{"compound": "monoclinic Tl2Hg3S4", "space_group": "C2/c", "system": "geometry optimized at the r²SCAN+rVV10 level", "method": "DD-RSH-CAM with spin-orbit coupling", "calculated least direct gap [eV]": 2.39}
{"compound": "fcc rhodium metal", "method": "r2SCANh", "volume [Å³ per atom]": 13.6, "experimental value": "volume 13.75 Å³/atom (diffraction)"}
{"compound": "TiRh", "space_group": "P4/mmm", "method": "rev-vdW-DF2", "lattice constant a [Å]": 2.940, "lattice constant c [Å]": 3.400, "experimental value": "a = 2.95, c = 3.36 Å (tetragonally distorted CsCl type)"}
{"compound": "tetragonal La4InSbS9", "space_group": "P4_12_12", "method": "HSEsol", "energy of formation [eV per atom]": -1.83}
{"compound": "wolframite indium tantalate", "method": "SCAN", "volume [Å³ per atom]": 12.0, "experimental value": "volume 11.98 Å³/atom (diffraction)"}
{"compound": "fluorite-type strontium chloride", "method": "HSE", "isotropic shear modulus [GPa]": 14.3, "isotropic Young's modulus [GPa]": 37.8, "isotropic Poisson's ratio": 0.323, "elastic constant C11 [GPa]": 70.6, "elastic constant C12 [GPa]": 18.1, "elastic constant C13 [GPa]": 18.1, "experimental value": "shear modulus 16.1 GPa (fluorite), Poisson's ratio 0.313 (fluorite, 300 K, Hill average of single-crystal constants, pulse ultrasonic elastic constants), C11 68 GPa (fluorite, single crystal, 300 K, ultrasonic), C12 16 GPa (fluorite, single crystal, 300 K, ultrasonic)"}
{"compound": "alpha-beryllium sulphate", "method": "HSE", "calculated band gap [eV]": 9.10}
{"compound": "γ-InSe", "space_group": "R3m", "method": "GGA-PBEsol", "calculated band gap [eV]": 0.36, "experimental value": "band gap 1.29 eV (γ)"}
{"compound": "FeSi-type OsSi", "space_group": "P213", "method": "PBE+D3", "volume [Å³ per atom]": 13.3, "experimental value": "volume 13.22 Å³/atom (diffraction)"}
{"compound": "hexagonal PbTaSe2", "space_group": "P-6m2", "method": "rev-vdW-DF2", "lattice constant a [Å]": 3.457, "lattice constant c [Å]": 9.430, "experimental value": "a = 3.45, c = 9.35 Å (alpha phase, hexagonal, X-ray diffraction)"}
{"compound": "P-phase sodium niobium oxide", "space_group": "Pbcm", "system": "with r2SCAN cell and atomic positions", "method": "HISS", "calculated band gap [eV]": 4.60, "experimental value": "band gap 3.26 eV"}
{"compound": "tetragonal LaCuOSe (lanthanum copper oxyselenide)", "space_group": "P4/nmm", "method": "GGA-PBEsol", "lattice constant a [Å]": 4.017, "experimental value": "a = 4.067, c = 8.797 Å (powder, X-ray diffraction)"}
{"compound": "orthorhombic InI (indium(I) iodide)", "space_group": "Cmcm", "method": "SCAN", "lattice constant a [Å]": 4.858, "lattice constant b [Å]": 12.923, "lattice constant c [Å]": 4.835, "experimental value": "a = 4.75, b = 12.76, c = 4.91 Å (diffraction, on the paper's own axes)"}
{"compound": "cubic GaV4Se8", "method": "GGA-PBEsol", "lattice constant a [Å]": 10.049, "experimental value": "a = 10.141 Å (cubic lacunar spinel, powder, 300 K, x-ray diffraction)"}
{"compound": "orthorhombic Pd(IO3)2 (palladium iodate)", "space_group": "Pbca", "method": "r²SCAN", "volume [Å³ per atom]": 15.2, "experimental value": "volume 14.76 Å³/atom (293 K, diffraction)"}
{"compound": "rhombohedral Ni3TeO6 (nickel orthotellurate)", "space_group": "R3", "method": "vdW-DF2", "calculated band gap [eV]": 0.25, "experimental value": "band gap 2.6 eV (single crystal, optical transmittance)"}